Computed values

Formula  Symmetry  System  Theory  Remark  Result  expt.
orthorhombic WGeSi(1 0 0)  Cmcm  film thickness 9.2 Å  LDA  doubtful  electronic DOS in a window of about ±0.2 eV centered on the Fermi energy 0.504 states/eV per atom  -
monoclinic ordered SnS1.75Se0.25  Cm  -  PBE+D3  doubtful  electron band mass 0.37 mₑ  -
cubic gallium nitride  -  neutral vacancy on the Ga sublattice (VGa), 32-atom host supercell  LDA  -  mean outward displacement of first-shell atoms from the defect site 0.176 Å; displacement d_max of the most displaced host atom 0.176 Å  -
orthorhombic ordered Sn0.5Ge0.5N(0 1 0)  Ima2  film thickness 3.8 Å  GGA-PBEsol  -  average nearest-neighbor distance 1.881 Å; distance between the top and bottom atomic planes of the slab 2.222 Å; shortest interatomic distance 1.750 Å  -
rock-salt barium sulfide(1 1 0)  -  film thickness 8.9 Å  GGA-PBE  -  ionisation energy 3.76 eV  BaS (cubic, Fm-3m): ionisation energy = 4.9 eV (298 K, photoelectric threshold)
trigonal Ga3PAsSb(11-20)  P3m1  film thickness 8.1 Å  vdW-DF-cx  doubtful: it includes the strain energy of another functional's geometry  surface energy 0.66 J m⁻²  -
orthorhombic copper(I) selenide (Cu2Se)  Cmcm  -  r²SCAN  -  unit-cell parameter a 4.027 Å; length of lattice vector b 7.464 Å; c lattice constant 7.117 Å  -
Mg8SiGe3  Pm-3m  Ca substituting for Mg, 1 in 16  SevenNet-0 (machine-learned potential)  -  energy of substitution -0.40 eV  -
rhombohedral ScZnInO4  R3m  -  GGA-PBEsol  -  unit-cell parameter a 3.392 Å; c lattice constant 26.36 Å; crystal density 5.483 g/cm^3; average nearest-neighbor distance 2.025 Å; average distance between In and its 6 nearest neighbours 2.214 Å  -
trigonal GeSi2C2Sn  P3m1  neutral vacancy on the Ge sublattice (VGe) (site 1 of 2), 48-atom supercell, elemental reference states  r²SCAN  -  formation enthalpy 0.10 eV  -
hexagonal molybdenum mononitride (MoN)  P63/mmc  O incorporated on the N sublattice (ON), 6.25% O doping  rev-vdW-DF2  -  electronic DOS in a window of about ±0.4 eV centered on the Fermi energy 0.471 states/eV per atom  -
HfZr2TiO8  Pm  neutral Zr vacancy (site 1 of 2), 24-atom cell  GGA-PBE  doubtful  calculated widest band gap in the vicinity of the Fermi level 2.569 eV  -
rock-salt silver chloride  -  -  PET-OMAD-S (machine-learned potential)  -  cell volume per atom 20.2 Å^3/atom  volume = 21.33 Å³/atom (diffraction)
hexagonal ordered Ta0.5Nb0.5P  P-6m2  -  GGA-PBEsol  -  electronic DOS in a window of about ±0.2 eV centered on the Fermi energy 0.170 states/eV per atom; average v_F 3.719 10⁵ m/s  -
monoclinic InGaS3(0 1 0)  Cc  film thickness 6.7 Å  rSCAN  -  electron affinity χ 4.74 eV  -
cubic Si4GeC3  P-43m  -  r2SCAN+rVV10  doubtful  electronic DOS in a window of about ±0.4 eV centered on the Fermi energy 0.092 states/eV per atom  -
tetragonal ordered Hf0.5Ti0.5N(1 1 0)  P4/mmm  film thickness 4.4 Å  GGA-PBE  -  average nearest-neighbor distance 2.131 Å; distance between the top and bottom atomic planes of the slab 2.366 Å; shortest interatomic distance 2.119 Å  -
Ni3Fe  -  (111) thin film, approximately 8 Å thick, with Co on the outermost Ni sites  GGA-PBEsol  -  electronic DOS in a window of about ±0.2 eV centered on the Fermi energy 0.995 states/eV per atom; maximum site-projected spin moment 2.748 μB  -
YCo2Ge2  I4/mmm  Ni substituting for Co, 1 in 10  LAK  -  electronic DOS in a window of about ±0.4 eV centered on the Fermi energy 0.525 states/eV per atom; spin polarization around the Fermi energy -19.55 %; total spin magnetic moment of the cell 12 μB; maximum site-projected spin moment 1.517 μB  -
BC17  -  2D sheet  RPBE  doubtful: the moment doesn't fit the electron count, so bands are partly filled on this k-mesh  calculated energy gap between occupied and unoccupied states 0.000 eV  -
rock-salt scandium nitride(1 1 0)  -  film thickness 6.4 Å  SevenNet-l3i5 (machine-learned potential)  -  surface energy 2.36 J m⁻²  -
indium phosphide (InP)  -  (110) thin film, thickness t ≈ 8 Å  HSE  -  ionisation energy 5.64 eV  -
tetragonal Bi2OS2  P4/nmm  2D sheet, 2 monolayers  r2SCAN+D3(BJ)  -  ionisation energy 5.09 eV  -
orthorhombic CaBi2(0 0 1)  Cmcm  film thickness 11.3 Å  r2SCAN+rVV10  doubtful: it includes the strain energy of another functional's geometry  surface energy 0.71 J m⁻²  -
MgPbO2  P4mm  neutral O vacancy, 32-atom cell, from the pure elements  r2SCAN+D3(BJ)  doubtful: it includes the strain energy of another functional's geometry  formation enthalpy 4.98 eV  -
cubic calcium disilicide (CaSi2)  P4332  neutral vacancy on the Si sublattice (VSi), 24-atom cell, Si-rich growth conditions  LDA  doubtful: it includes the strain energy of another functional's geometry  formation enthalpy 1.25 eV  -
trigonal In2AlAs3(11-20)  P3m1  film thickness 6.3 Å  HSE06@PBE  -  electron affinity χ 4.47 eV  -
tetragonal barium calcium tungstate (Ba2CaWO6)  I4/m  K incorporated on the Ba sublattice (KBa), sublattice concentration 1/6  r²SCAN  -  unit-cell parameter a 5.937 Å; c lattice constant 8.429 Å; mean dopant–neighbour distance over the 12 closest atoms 3.017 Å; change in cell volume per atom 0.175 %  -
monoclinic BiSb3Se3Te3  Cm  neutral Sb-on-Se antisite defect (SbSe) (next to 3 Bi and 3 Sb), 30-atom supercell, elemental reference states  PBE+D3(BJ)  -  formation enthalpy 1.39 eV  -
W2GeSi3  Amm2  (010) surface, 9.1 Å film  GGA-PBEsol  doubtful  electronic DOS in a window of about ±0.2 eV centered on the Fermi energy 0.488 states/eV per atom  -
trigonal NbSiC2  P3m1  neutral vacancy on the C sublattice (VC) (next to 4 Nb), 32-atom supercell, elemental reference states  LDA  -  formation enthalpy 0.31 eV  -
trigonal ordered Sn0.2Si0.8C  P3m1  neutral vacancy on the Si sublattice (VSi) (site 4 of 4), 30-atom supercell, elemental reference states  LDA  doubtful: it includes the strain energy of another functional's geometry  formation enthalpy 7.83 eV  -